{"formula": "Ruddlesden–Popper Sr₃Ti₂O₇", "case": "(001) in-plane biaxial strain of -2%", "xc": "rigid-ion Morse (force field)", "cell volume per atom [Å³/atom]": 12.8, "lab value": "unstrained Sr3Ti2O7 (I4/mmm): volume 12.92 Å³/atom (diffraction)"}
{"formula": "In2GaNAs2", "sg": "Imm2", "xc": "GGA-PBEsol", "cell volume per atom [Å³/atom]": 21.4}
{"formula": "monoclinic ordered SnS₁.₅Se₀.₅", "sg": "Cm, no. 8", "case": "P3m1 ordering", "xc": "PBE+D3(BJ)", "cell volume per atom [Å³/atom]": 23.2}
{"formula": "orthorhombic Hf₂WN₃", "sg": "Immm, no. 71", "case": "at 12 GPa", "xc": "GGA-PBE", "cell volume per atom [Å³/atom]": 10.8}
{"formula": "orthorhombic ordered Ge₀.₁₂₅Si₀.₈₇₅", "sg": "Amm2, no. 38", "xc": "CHGNet 0.3.0 (machine-learned potential)", "cell volume per atom [Å³/atom]": 20.8}
{"formula": "LiAu2As2", "sg": "I4/mmm", "xc": "PET-OMAD-S (machine-learned potential)", "cell volume per atom [Å³/atom]": 20.4}
{"formula": "orthorhombic W₂MoO₉", "sg": "Cmmm, no. 65", "case": "(010) in-plane biaxial strain of +1%", "xc": "PET-MAD-S 1.6 (machine-learned potential)", "cell volume per atom [Å³/atom]": 15.1}
{"formula": "η2-AlCu", "sg": "C2/m, no. 12", "xc": "EAM (force field)", "cell volume per atom [Å³/atom]": 13.4, "lab value": "volume 14.03 Å³/atom (diffraction)"}